DFT results

## CrPdO₂ delafossite
revPBE results
ΔHf: -1.3 eV atom⁻¹

## n = 2 Ruddlesden–Popper Ti₂Sr₃O₇
r2SCANh results
lattice constant a: 3.892 Å
lattice parameter c: 20.294 Å
expt.: a = 3.9, c = 20.4 Å (Ruddlesden-Popper)

## TiAl3-type Pd₃Ta
r2SCAN meta-GGA results
lattice constant a: 3.896 Å
lattice parameter c: 8.002 Å
expt.: a = 3.89 Å (TiAl3 type (DO22))

## tetragonal spinel LiZnNbO4 (P4322)
DFT-LDA results
optical permittivity ε_opt: 4.64

## HgIn2Se4 (I-4)
DFT-LDA results
ΔHf: -0.4 eV atom⁻¹

## molybdenum(III) sulfide (Mo₂S₃) (P2₁/m)
B3LYP results
calculated energy band gap: 0.0 eV

## pyrochlore ytterbium dititanate
HSE06+D3 results
magnetization M: 0.2 μ_B/atom

## IrNb₃ (Pm-3n)
optB88-vdW results
vL: 5.59 km/s
transverse elastic wave velocity: 2.94 km/s
θD: 375 K
expt.: Debye temperature = 377 K (calorimetric, specific heat)

## SnCdTl₂Se₄ (I-42m)
HSEsol results
calculated smallest valence-to-conduction band separation at the same k-point: 0.96 eV
expt.: band gap = 1.32 eV (300 K, optical absorption)

## Tl2CeP2S7 (P21/c)
r2SCAN+D4 results
ΔHf: -0.9 eV atom⁻¹

## matlockite-type lead bromide fluoride
rVV10 results
isotropic shear modulus: 17.6 GPa
polycrystalline Young's modulus E: 47.1 GPa
Poisson coefficient ν in the isotropic approximation: 0.336
second-order elastic constant C11: 77.7 GPa
second-order elastic constant C12: 42.1 GPa
second-order elastic constant C13: 39.8 GPa

## sulvanite-type copper niobium sulfide
B3LYP results
ΔHf: -0.8 eV atom⁻¹